Calculated properties

formula, space group, system, expt., theory, remark, result
InTaS₂, #187, -, -, AM05, -, V/N 20.4 Å^3/atom
Nb2CN, P4/nmm, -, -, LDA, doubtful: it includes the strain energy of another functional's geometry, formation energy from the elements -1.04 eV per atom
Hf₂S₂TeSe, #156, (1+1) SL, -, PBE+D3(BJ), -, density 7.268 g/cm3; average distance from each atom to its closest neighbor 2.612 Å; length of lattice vector a 3.684 Å; unit-cell edge length c 12.20 Å; mean interatomic distance between selenium and its 3 nearest neighbouring atoms 2.673 Å; mean interatomic distance between tellurium and its 3 nearest neighbouring atoms 2.881 Å
In₂TeSe, -, "2D slab, parallel-stacked bilayer with Se in the hollow position", -, GGA-PBE, doubtful, electron affinity χ 4.23 eV
Cd₂SeTe, #156, -, -, PBE+D3(BJ), doubtful: it includes the strain energy of another functional's geometry, formation energy from the elements -0.51 eV per atom
Zn₂MgCdSe₂S₂, #156, (2+2) SL, -, revPBE, -, hole eff. mass (directional harmonic avg.) 0.394 m₀
In₂SeS, -, "2D slab, 2L, θ = 180°, Se atop S", -, LDA, doubtful, electron affinity χ 5.17 eV
YAgF₄, #166, -, -, HSE06@PBE, -, computed band gap 4.28 eV
GaInO₂, -, "2D slab, 2L, θ = 180°, O atop O", -, GGA-PBE, doubtful, valence band maximum below the vacuum level 7.36 eV
ZrS2, -, sheet, -, PBE+rVV10L, doubtful: it includes the strain energy of another functional's geometry, formation energy from the elements -1.56 eV per atom
1T-tin(IV) selenide, #164, -, formation enthalpy -121.34 kJ/mol, PBE+D3, doubtful: it includes the strain energy of another functional's geometry, formation energy from the elements -0.36 eV per atom
Ga₂SeS, -, "2D slab, 2L, θ = 180°, S atop Ga", -, LDA, doubtful, valence band maximum below the vacuum level 5.61 eV
NiCoFe, #156, -, -, GGA-PBEsol, -, length of lattice vector a 2.457 Å; unit-cell edge length c 6.097 Å; density 9.036 g/cm3; average distance from each atom to its closest neighbor 2.457 Å; mean interatomic distance between nickel and its 12 nearest neighbouring atoms 2.464 Å
WSe2, -, "sheet, two layers, turned 180°, Se over W", -, rev-vdW-DF2, -, electron affinity χ 3.90 eV
hafnium(IV) telluride (HfTe₂), -, "2D slab, bilayer, parallel stacking, Te over Hf", -, PBE+D3(BJ), -, electronic density of states near the Fermi level (within about 0.2 eV) 0.272 states/eV per atom; interlayer binding energy Eb of the two sheets 0.425 J m⁻²
Zn₂PI, -, "2D slab, 2L, θ = 180°, I atop P", -, PBE+D3, -, interlayer binding energy Eb of the two sheets 0.213 J m⁻²
kesterite copper zinc tin selenide, #82, -, formation enthalpy -392 kJ/mol (calorimetry of direct synthesis from the elements), PET-MAD-S 1.6 (machine-learned potential), -, formation energy from the elements -0.48 eV per atom
VNbO₄, #31, (2+2) SL, -, GGA-PBE, -, magnetic moment per atom 0.31 μB per atom
AlPt₄La₂GeSi₂, #11, (2+2) SL, -, MACE-MPA-0 (machine-learned potential), -, G_VRH 32.77 GPa; polycrystalline Young's modulus (Hill) 89.65 GPa
Al₂B₂N₂AsP, #156, (3+3) SL, -, PBE0@PBE, -, computed band gap 1.68 eV
tin(IV) sulfide (SnS₂), -, "2D slab, 2L, θ = 180°, S atop S", -, LDA, -, valence band maximum below the vacuum level 6.89 eV
GaInSeTe, -, "2D slab, 2L, θ = 180°, Se atop Te", -, LAK, doubtful, valence band maximum below the vacuum level 4.76 eV
GaSbAl₂N₂As₂, #156, (2+2) SL, -, GGA-PBE, doubtful: it includes the strain energy of another functional's geometry, formation energy from the elements -0.03 eV per atom
GaCuCoAs, #31, -, -, GGA-PBE, -, length of lattice vector a 3.361 Å; unit-cell edge length b 5.752 Å; unit-cell edge length c 5.896 Å; density 7.784 g/cm3; average distance from each atom to its closest neighbor 2.359 Å; mean interatomic distance between gallium and its 8 nearest neighbouring atoms 2.643 Å